Computed values

hexagonal Ir$_{5}$Cr (space group P$\bar{6}$2m, No. 189)
functional: TM
theoretical electronic band gap: 0.00 eV

orthorhombic Ti$_{4}$N$_{4}$At$_{3}$Br (space group Fmm2, No. 42), on the lattice of Hf4N4At3Br
functional: r2SCAN+D3(BJ)
theoretical electronic band gap: 0.00 eV

Na2TlInF6 (space group R3), +1.5% shear strain between [0001] and [11-20]
functional: HSE06
theoretical electronic band gap: 5.24 eV

trigonal InSiS$_{3}$ (space group P$\bar{3}$1m, No. 162), +1% biaxial strain in the (0001) plane
functional: DD-r2SCANH
theoretical electronic band gap: 2.59 eV

trigonal B$_{4}$N$_{2}$PAs (space group P3m1, No. 156)
functional: LDA
theoretical electronic band gap: 0.00 eV

tetragonal Mn$_{2}$BaAs$_{2}$O (space group P4/mmm, No. 123)
functional: AM05+U+SOC
theoretical electronic band gap: 0.00 eV

tetragonal Ta$_{3}$ZrSi$_{4}$Te$_{4}$ (space group I4mm, No. 107), +2.4% biaxial strain in the (001) plane
functional: HSE06+D3(BJ)
theoretical electronic band gap: 0.00 eV

In3AlAsSb3 (space group Amm2)
functional: HSE06
theoretical electronic band gap: 0.36 eV

tetragonal GaMg$_{2}$AgTe$_{4}$ (space group I$\bar{4}$2m, No. 121)
functional: LDA
theoretical electronic band gap: 1.00 eV

trigonal LiGeP (space group P3m1, No. 156)
functional: HSE06
theoretical electronic band gap: 0.98 eV

tetragonal Al$_{5}$ZrY$_{4}$ (space group P4/mmm, No. 123)
functional: HSE06
theoretical electronic band gap: 0.00 eV

cubic GaCo$_{2}$Zn (space group Fm$\bar{3}$m, No. 225)
functional: HSE06
theoretical electronic band gap: 0.00 eV

hexagonal HfSe (space group P$\bar{6}$m2, No. 187)
functional: PBEsol+SOC
theoretical electronic band gap: 0.00 eV

orthorhombic W$_2$TiMoSe$_8$ (space group Pmm2)
functional: HSE03
theoretical electronic band gap: 0.00 eV

tetragonal Al$_{6}$AgSr (space group P4/mmm, No. 123)
functional: HSE06
theoretical electronic band gap: 0.00 eV

orthorhombic Ga$_{2}$NiRh$_{3}$ (space group Cmmm, No. 65)
functional: PBEsol+DMFT
theoretical electronic band gap: 0.00 eV

tetragonal AlCd$_{2}$NaS$_{4}$ (space group I$\bar{4}$2m, No. 121)
functional: r2SCAN
theoretical electronic band gap: 2.48 eV

rhombohedral Sn$_{4}$PdCo$_{2}$ (space group R$\bar{3}$m, No. 166), +2.25% biaxial strain in the (0001) plane, other dimensions held
functional: PBEsol
theoretical electronic band gap: 0.00 eV

cubic Ru$_{3}$TiC (space group Pm$\bar{3}$m, No. 221)
functional: HSE06
theoretical electronic band gap: 0.00 eV

tetragonal Bi$_{2}$Cu$_{2}$O$_{2}$SSe (space group P4mm, No. 99), +1.2% uniaxial strain along [001]
functional: DSH
theoretical electronic band gap: 1.45 eV
lab value: unstrained BiCuOS0.5Se0.5 (alloy, P4/nmm): band gap 0.89 eV (infrared diffuse reflectance)

tetragonal GaZn$_{3}$Sr (space group I4mm, No. 107)
functional: r2SCAN-L
theoretical electronic band gap: 0.00 eV

TlHfS2Cl (space group P21/m), +3% uniaxial strain along [010]
functional: HISS
theoretical electronic band gap: 2.56 eV

C49 TiSi2 (space group Cmcm), +1% biaxial strain in the (100) plane
functional: PBEsol+DMFT
theoretical electronic band gap: 0.00 eV
lab value: unstrained TiSi2 (C49, Cmcm): band gap 0 eV (metallic, no gap)

rhombohedral YSc$_{3}$O$_{6}$ (space group R$\bar{3}$, No. 148)
functional: DD-RSH-CAM
theoretical electronic band gap: 7.40 eV